Simulation summary

[PBEsol] Pd5Ni4 in I4/mmm: ρ_calc = 11.01 g/cm3, average nearest-neighbour interatomic distance = 2.590 angstrom, lattice parameter a = 7.966 angstrom, c lattice constant = 3.647 angstrom, average Pd-site bond length (12 nearest neighbors) = 2.638 angstrom
[HSE06] Mn2CoGe in P4/mmm, under biaxial strain of -3% in the (001) plane (remark: doubtful: it relaxed to a cell whose proportions differ from the given one's by over 8%): V/N = 14.4 Å³ per atom
[r2SCAN] HfAgGe2 in P4/nmm: ΔHf = -0.28 eV/atom
[PBEsol] Y2CoAgO6 in R-3: V/N = 11.6 Å³ per atom
[r2SCAN] In2Ge2S7 in Fd-3m: ΔHf = -0.22 eV/atom
[SOGGA11] InAl4P4N in Imm2 (remark: doubtful): mh* (harmonic average over directions) = 0.383 m_0
[PBEsol] rhombohedral NiLa2MnO6: magnetic moment per atom = 0.50 μ_B/atom; vs lab value: NiLa2MnO6 (P21/c): saturation moment per atom = 0.439 μB (polycrystal, 5 K, magnetization up to 5 T)
[mBEEF] Mo2FeB2 in P4/mbm, +2.4% (110) biaxial strain, out-of-plane dimension fixed: N(E) within ~0.2 eV of EF = 0.473 states/eV per atom, spin polarisation in the vicinity of the Fermi level = 12.09 %, max. atomic spin moment ms = 2.192 μ_B
[PBEsol] InB3N3P in Amm2, under 6 GPa: N(E) within ~0.2 eV of EF = 0.322 states/eV per atom
[SCAN0] Cd2STe in Pmc21: computed energy gap = 2.46 eV
[r2SCAN+rVV10] C3I3N3 in R-3c, at 4.5 GPa: V/N = 18.0 Å³ per atom
[revTPSS] Ba2SrRuO6 in Fm-3m: N(E) within ~0.2 eV of EF = 0.496 states/eV per atom, spin polarisation in the vicinity of the Fermi level = 97.73 %, max. atomic spin moment ms = 1.292 μ_B
[r2SCAN] Ni2Si3 in P-4c2: V/N = 12.5 Å³ per atom
[r2SCAN] LiYbTe2 in Imma (remark: doubtful): mh* (harmonic average over directions) = 0.383 m_0
[HSE06] Au3Cu in P63/mmc: N(E) within ~0.2 eV of EF = 0.267 states/eV per atom, E − E(Pm-3m) = 11.98 meV atom⁻¹
[PET-MAD-S 1.6 (machine-learned potential)] Cs2LiRhF6 in Fm-3m: wavenumber of the lowest-lying optical phonon at the Brillouin zone centre (negative if imaginary) = -77.68 1/cm
[PBEsol] TiSe in Pnma: ΔHf = -1.21 eV/atom; vs lab value: TiSe (phase not stated): formation enthalpy = -222 kJ/mol (298.15 K, provisional value, uncertainty 42 kJ/mol, phase homogeneity range uncertain, calorimetry)
[PBEsol] CO2 in Pnma: mh* (harmonic average over directions) = 3.708 m_0
[PBEsol] AlH3 in R-3c: V/N = 8.0 Å³ per atom; vs lab value: AlH3 (Pnnm): volume = 9.52 Å³/atom (293 K, diffraction)
[HISS] Tl2MnSiS4 in I-42m: computed energy gap = 1.67 eV
[WC] ZrAgZn in P-62m: N(E) within ~0.2 eV of EF = 0.822 states/eV per atom
[PBEsol] MgAlB4 in P6/mmm: K0 = 177 GPa
[PBEsol0] SiO2 in P21/c, -3% (001) biaxial strain, out-of-plane dimension fixed: computed energy gap = 8.34 eV; vs lab value: unstrained SiO2 (amorphous, fused silica): band gap = 9.0 eV (298 K)
[PET-OMat-S (machine-learned potential)] HfZr3Mo2Si4 in Amm2: V/N = 17.1 Å³ per atom
[HSE12s] FePt3Cd2 in P4/mmm, at the lattice parameters of FePt3Zn2: computed energy gap = 0.00 eV
[PBEsol] K2PtBr6 in P4/mnc (remark: doubtful): average electron effective mass = 0.66 m_0
[sX-LDA] AuSnSb in F-43m: computed energy gap = 0.00 eV
[MACE-MPA-0 (machine-learned potential)] CdZnSnO4 in Pmma: Hill-averaged shear modulus GH = 45.71 GPa, modulus of elasticity (Hill average) = 122.6 GPa, Poisson's ratio νH in the Hill approximation = 0.341, polycrystalline longitudinal sound velocity = 5.442 km/s, speed of sound (shear waves, polycrystal) = 2.675 km/s, θD from elastic constants = 376.6 K
[BEEF-vdW] scheelite-type CaMoO4 in I41/a, +1.6% biaxial strain in the (100) plane, other dimensions held: computed energy gap = 3.41 eV; vs lab value: unstrained CaMoO4 (I41/a): band gap = 3.87 eV (powder, optical band gap)
[HSE06] BAl3SbAs3 in P3m1: computed energy gap = 0.00 eV
[PBEsol+D3(BJ)] CsHg2InTe4 in I222 (remark: doubtful: it relaxed to a cell whose proportions differ from the given one's by over 8%): mh* (harmonic average over directions) = 0.645 m_0
[HSE06] NpI3 in P63/m (remark: not the ground state): computed energy gap = 2.91 eV